Calculated properties

PBEsol predicts that SrS3 [Pc] has a volume of 23.9 Å³/atom.

r²SCAN+D4 predicts that CuPS₃ [P4₂/mnm] has a volume of 20.4 Å³/atom.

LDA predicts that B₂NP [P3m1] has a volume of 8.5 Å³/atom.

r2SCAN gives Sn2PbSSeTe [I4mm] a volume of 29.2 Å³/atom.

r²SCAN+SOC gives Ca₂LaTaO₆ [R3̄] (at 10 gigapascals) a volume of 13.5 Å³/atom.

r2SCAN gives titanium disulphide [P2₁/c] a volume of 17.9 Å³/atom. Measurements on TiS2 (C2/m) find a volume of 39.12 Å³/atom (diffraction).

MS2 gives omega-zirconium [P6/mmm] a volume of 22.8 Å³/atom. In the lab, Zr (Im-3m) shows a volume of 23.72 Å³/atom (diffraction).

HSE06 predicts that InAl₃Sb₂P₂ [P3m1] (uniaxial strain ε = +0.5% along [11̄00]) has a volume of 26.1 Å³/atom.

r²SCAN+rVV10 predicts that ScMnPb [P6₃/mmc] has a volume of 20.4 Å³/atom.

LDA+SOC predicts that Sr4SeTe2S [Cmmm] has a volume of 31.2 Å³/atom.

PET-OMAD-S (machine-learned potential) predicts that chalcopyrite cadmium germanium diarsenide [I4̄2d] has a volume of 25.0 Å³/atom.

PBEsol predicts that BaSrCa₂Sb₂ [I4mm] has a volume of 34.8 Å³/atom.

PBEsol predicts that Sc₅InN₆ [Pmmm] has a volume of 11.4 Å³/atom.

PBEsol predicts that Lu2ScInGaN5 [Imm2] has a volume of 11.9 Å³/atom.

SevenNet-0 (machine-learned potential) predicts that Mg₂ZrCu₄Ge [P4/mmm] has a volume of 15.6 Å³/atom.

PBEsol predicts that K2Li2SSe [P4mm] has a volume of 22.4 Å³/atom.

r2SCAN predicts that GeSi₃ [P2/m] has a volume of 20.7 Å³/atom.

PET-MAD-S 1.6 (machine-learned potential) gives NbTiMo₂Si₄ [Pm] (remark: doubtful: it relaxed to a cell whose proportions differ from the given one's by over 8%) a volume of 14.5 Å³/atom.

PBEsol predicts that Pt₂B [P6₃/mmc] ((0001) plane strained biaxially by +1.5%) has a volume of 12.8 Å³/atom.

PBEsol gives NaTlSeTe [I212121] a volume of 34.9 Å³/atom.

LDA gives LiMgAs [F4̄3m] a volume of 18.8 Å³/atom.

PET-MAD-S 1.6+D3(BJ) (machine-learned potential) gives wurtzite CdS [P63mc] (+1.5% biaxial strain in the (0001) plane) a volume of 25.3 Å³/atom. As measured, unstrained CdS (P63mc) has a volume of 25.12 Å³/atom (diffraction).

r²SCAN+SOC gives Ca4As2BrI [R-3m] a volume of 29.7 Å³/atom.

r²SCAN+D3(BJ) gives 2H-tungsten(IV) selenide (uniaxial strain ε = +0.5% along [112̄0]) a volume of 20.6 Å³/atom. Experiment gives unstrained WSe2 (P63/mmc) a volume of 20.15 Å³/atom (diffraction).